{"compound": "CoLi2GeO4", "space_group": "P2/m", "system": "uniaxial [010] strain of +1%", "method": "DFT (PBE)", "magnetic moment [μB/atom]": 0.38}
{"compound": "Ti2ZrGeO8", "space_group": "Cm", "system": "+4.5% [100]/[010] shear strain", "method": "DFT (LDA)", "calculated band gap [eV]": 2.52}
{"compound": "In2PSb", "space_group": "R3m", "system": "uniaxial [0001] strain of +1.5%", "method": "vdW-DF-cx", "volume [Å³/atom]": 30.8}
{"compound": "Y2Si2O7", "space_group": "P21/m", "method": "DFT (r2SCAN)", "lattice constant a [Å]": 5.038, "lattice constant b [Å]": 8.074, "lattice constant c [Å]": 7.342, "density [g/cm³]": 4.064, "mean distance to the nearest neighbour [Å]": 1.725, "β of the conventional cell [°]": 108.8, "experimental value": "a = 5.036, b = 8.065, c = 7.327 Å (single crystal, single-crystal X-ray diffraction, on the paper's own axes); Y2Si2O7 (phase not stated): density = 4.06 g/cm³"}
{"compound": "Ga5P3As2", "space_group": "R3m", "system": "(0001) in-plane biaxial strain of +1.2%", "method": "PET-MAD-S 1.6+D3(BJ) (machine-learned potential)", "volume [Å³/atom]": 21.3}
{"compound": "spinel cadmium chromium selenide", "method": "DFT (LDA)", "largest spin moment on one atom [μB]": 3.188}
{"compound": "Li2SrNb2O7", "space_group": "I4/mmm", "system": "+1% biaxial strain in the (001) plane", "method": "DFT (PBE)", "strain normal to the (001) plane [%]": -1.281}
{"compound": "AlGa2PAs2", "space_group": "P3m1", "system": "(11-20) in-plane biaxial strain of +1.5%", "method": "DFT (r2SCAN)", "volume [Å³/atom]": 22.5}